DFT results

InScN2 [Cm, no. 8], C substitutional on N (site 2 of 6), 1 out of 18; DFT (PBEsol); net spin magnetic moment per cell 1 μ_B; largest on-site spin moment 0.440 μ_B
Sn4SSe7 [P3m1, no. 156], Cl substitutional on Se (site 5 of 7), 1 out of 21; PBE+D3(BJ); unit cell dimension a 3.828 angstrom; lattice constant c 23.92 angstrom; avg. dopant–NN distance (3 neighbors) 2.808 angstrom; volume change per atom 0.518 %
HfZr2N3 [I4/mmm, no. 139], W substitutional on Hf, 1 out of 5; DFT (PBE); unit cell dimension a 3.228 angstrom; lattice constant c 13.68 angstrom; avg. dopant–NN distance (6 neighbors) 2.295 angstrom; volume change per atom -0.900 %
Mg2GeSiO6 [R3], neutral Ge-on-Mg antisite (site 1 of 2), 40-atom cell, from the pure elements; SevenNet-l3i5 (machine-learned potential); formation energy 5.3 eV
PbSiGe2 [P-4m2, no. 115], B substitutional on Si, 1 out of 8; DFT (PBEsol); energy of substitution 1.0 eV
In2O3 [Pbcn]; HSE06@PBE; calculated largest spacing between adjacent energy levels near the Fermi level 2.416 eV; calculated energy gap between occupied and unoccupied states 2.416 eV; vs lab value: In2O3 (cubic bixbyite, Ia-3): band gap = 2.9 eV (indirect)
GeP3 [R-3m, no. 166], (10-11)-oriented surface, 10.3 Å thick film; DFT (PBE) (remark: doubtful: the k-mesh, or the interpolation on it, may be too coarse); density of states within about 0.2 eV of the Fermi energy 0.262 states/eV per atom
15R-SiC [R3m], neutral Si-on-C antisite (site 2 of 5), 40-atom cell; PBE+D3(BJ) (remark: doubtful); calculated largest spacing between adjacent energy levels near the Fermi level 0.317 eV; vs lab value: undoped SiC (15R, R3m): band gap = 3.0 eV (indirect)
Ga2TeSe [R3m, no. 160]; rev-vdW-DF2; calculated minimum direct band gap 0.294 eV; vs lab value: GaTe0.5Se0.5 (alloy, monoclinic, C2/m): band gap = 1.8 eV (nanostructure, photoluminescence)
BAs [P3m1, no. 156]; rev-vdW-DF2; calculated electronic band gap 0.5 eV; vs lab value: BAs (cubic (zinc blende), F-43m): band gap = 1.82 eV (single crystal, 300 K, UV-visible absorption)
HCdOCl [P6_3mc, no. 186], (11-20)-oriented surface, 9.1 Å thick film; HSE06@PBE; EA 3.7 eV
MoC, (11-20)-oriented slab, roughly 7 Å in thickness, outermost C sites occupied by Si; DFT (PBEsol); calculated electronic band gap 0.0 eV
HfGe2SiO8 [P2, no. 3], neutral Ge monovacancy (site 2 of 2), 24-atom supercell; DFT-LDA (remark: doubtful: the moment doesn't fit the electron count, so bands are partly filled on this k-mesh); net spin magnetic moment per cell 2.265 μ_B; largest on-site spin moment 0.520 μ_B
W3Mn [R-3m, no. 166]; DFT-LDA; V/N 14 Å3/atom
Al6SbPAs4 [Cm]; PET-MAD-S 1.6 (machine-learned potential); V/N 24 Å3/atom
Sr2CoH6 [Fm-3m]; DFT (PBE); density of states within about 0.4 eV of the Fermi energy 0.195 states/eV per atom
monoclinic InGaO3 [C2/m, no. 12], (100)-oriented surface, 12.7 Å thick film; HSE06@PBE; ionization potential 7.9 eV
CuIn2Al3O8 [P1, no. 1]; DFT (PBE); largest on-site spin moment 0.088 μ_B
InGaSb2 [P3m1, no. 156]; DFT (PBEsol) (remark: doubtful: it includes the strain energy of another functional's geometry); E_form -0.1 eV per atom
Mo3S4Te2 [Cm, no. 8], free-standing 2D crystal, 1 layer thick; MACE-MPA-0+D3(BJ) (machine-learned potential); cleaving energy 0.5 J/m²
CeCo2Si2 [I4/mmm, no. 139], (100)-oriented surface, 3.9 Å thick film; r²SCAN+rVV10 (remark: doubtful: the gap is so narrow that the bands may be crossed or inverted); calculated minimum direct band gap 0.431 eV
Ti2GeSi3 [C2], (100) surface, 8.4 Å film; BLYP; E_vac − E_F 3.6 eV
CdZnO2 [Cm, no. 8], (010)-oriented surface, 5.1 Å thick film; DFT (PBE); ionization potential 5.7 eV
Zr2Si [I4/mcm], Ge substituting for Si, 1 in 8; DFT (PBE) (remark: doubtful: it includes the strain energy of another functional's geometry); energy of substitution 0.2 eV
CaZrCo4Si4 [C2/m, no. 12], (010)-oriented surface, 7.6 Å thick film; PW91; E_vac − E_F 4.0 eV
Ir2P [Fm-3m, no. 225], (111)-oriented surface, 9.7 Å thick film; RPBE (remark: doubtful: it includes the strain energy of another functional's geometry); surface energy γ 1.9 J/m²
CsRbH4P2O8 [Pm, no. 6]; r2SCAN meta-GGA (remark: doubtful); hole effective mass m_h* harmonically averaged over directions 5.186 m0
HfO2 [P42/nmc], (100) surface, 3.6 Å film; DFT (PBE); EA 2.1 eV; vs lab value: HfO2 (phase not stated): electron affinity = 2.5 eV
CuAu-ordered Ga2AsP [P-4m2]; PET-MAD-S 1.6 (machine-learned potential); V/N 22 Å3/atom
L12 Pt3Zn, (111)-oriented surface, 11.2 Å thick film; DFT (PBEsol); density of states within about 0.2 eV of the Fermi energy 0.879 states/eV per atom
LuGaO3 [C2/m, no. 12], (001)-oriented surface, 11.9 Å thick film; r2SCAN meta-GGA; ionization potential 6.7 eV
ZrTiGe2 [Amm2, no. 38], (010)-oriented surface, 3.9 Å thick film; DFT-LDA; density of states within about 0.2 eV of the Fermi energy 1.142 states/eV per atom